Calculated properties

KZn4(BO3)3 in No. 13 / DFT-r2SCAN / energy offset between the first and second valence bands: 0.00 eV
epsilon-TiH2 in I4/mmm / DFT-r2SCAN / mean Bader basin volume V_Bader of Ti: 9.7 Å^3 / mean Bader basin volume V_Bader of H: 5.8 Å^3
Cs(HF)(H2PO4) in No. 61 / DFT-r2SCAN / mean net atomic charge of Cs from Bader analysis: 0.93 e / mean net atomic charge of H from Bader analysis: 0.69 e / mean net atomic charge of P from Bader analysis: 3.88 e / mean net atomic charge of O from Bader analysis: -1.51 e / mean net atomic charge of F from Bader analysis: -0.81 e
Rh2CoGa in P4/mmm / DFT-r2SCAN / real part of the relative permittivity at 633 nm: -0.71 / imaginary dielectric function ε2(633 nm): 22
MgMnI4 in No. 166 / r2SCAN+U+rVV10 / volume per atom: 34.1 Å^3/atom
Tl2MnIn2Cl6 in No. 12 / r2SCAN+U+rVV10 shifted to the HSE06 gap / calculated energy difference ΔE (absorption onset minus band gap): 0.48 eV / absorption threshold for vertical transitions at α = 10 μm⁻¹: 3.65 eV / absorption coefficient at 589 nm from direct transitions: 0.00 per μm / photovoltaic efficiency limit of a 0.5 μm film from direct optical transitions: 4.0 %
Fe2Pd3Cu3 in No. 71 / DFT-r2SCAN / Fe 3d PDOS at EF (states/eV/Fe atom): 0.78 / Pd 4d PDOS at EF (states/eV/Pd atom): 0.30 / Cu 3d PDOS at EF (states/eV/Cu atom): 0.16
Pd8Au in I4/mmm / DFT-r2SCAN (remark: metallic, and in good metals electrons carry most of the heat) / bulk modulus divided by modulus of rigidity: 3.86 / speed of longitudinal sound waves: 4.37 km s⁻¹ / speed of sound (transverse waves): 1.92 km s⁻¹ / Debye sound velocity vD: 2.17 km s⁻¹ / Debye temperature TD: 260 K / glass limit of κ_lat: 0.74 W m⁻¹ K⁻¹
Ag2TeSe2S in No. 9 / r2SCAN+rVV10 / ΔE_hull: 15 meV atom⁻¹ / E_coh: 2.95 eV per atom / volumetric mass density: 6.43 g/cm3 / energy of formation including the spin-orbit interaction: -0.061 eV per atom
RhCu3Al4 in No. 123 / DFT-r2SCAN / interband ε2 at 3 eV: 15 / interband ε2 at 5 eV: 6.9
Mg2Pt9Ge in No. 123 / DFT-r2SCAN / CIELAB lightness L*: 84 / CIELAB a* (+ red, − green): -3 / CIELAB yellow-blue coordinate b*: 2 / C*ab: 4
Pd8AgSn2 in Immm / DFT-r2SCAN / Drude plasma energy ħΩ_p: 4.64 eV / root mean square (RMS) electron velocity on the Fermi surface: 6.59 ×10⁵ m/s / ρ·λ: 16.2 ×10⁻¹⁶ Ω m² / min. plasma freq.: 4.37 eV / maximum plasma energy ħω_p: 5.12 eV / product of bulk resistivity and mean free path (ρ0λ) along the optimal axis: 14.1 ×10⁻¹⁶ Ω m²
Sc3Ru2Rh in No. 123 / DFT-r2SCAN / scandium 3d occupation number per atom: 1.8 / barycentre of the filled part of the Sc 3d band referenced to the Fermi energy: -1.96 eV / ruthenium 4d occupation number per atom: 7.6 / barycentre of the filled part of the Ru 4d band referenced to the Fermi energy: -1.70 eV / rhodium 4d occupation number per atom: 8.4 / barycentre of the filled part of the Rh 4d band referenced to the Fermi energy: -2.41 eV
Zr5RuRh4 in No. 123 / DFT-r2SCAN / reflection dip wavelength λ_dip: 490 nm / dip reflectivity R_dip: 36 %
2H-NbSe2 / r2SCAN+rVV10 / unscreened plasma energy of the conduction electrons: 1.57 eV / lowest principal unscreened plasma frequency: 1.42 eV / lowest plasmon energy: 20.78 eV / solar energy absorption of an opaque layer: 66 % / light transmittance τv of a 10 nm layer: 45 % / hyperbolic bandwidth: 0.00 eV [measured: plasma energy = 2.71 eV (in the basal plane, from the integrated optical conductivity, on a single crystal)]
SrCu3O4 in No. 223 / DFT-r2SCAN / electron density-of-states effective mass: 2.5 m₀ / NC (300 K): 1e+20 cm^-3 / gap to the next-higher conduction band in the same spin channel: 0.00 eV / hole effective mass: 2.4 m₀ / hole density-of-states effective mass: 4.5 m₀ / effective density of states in the valence band at 300 K: 2.4e+20 cm^-3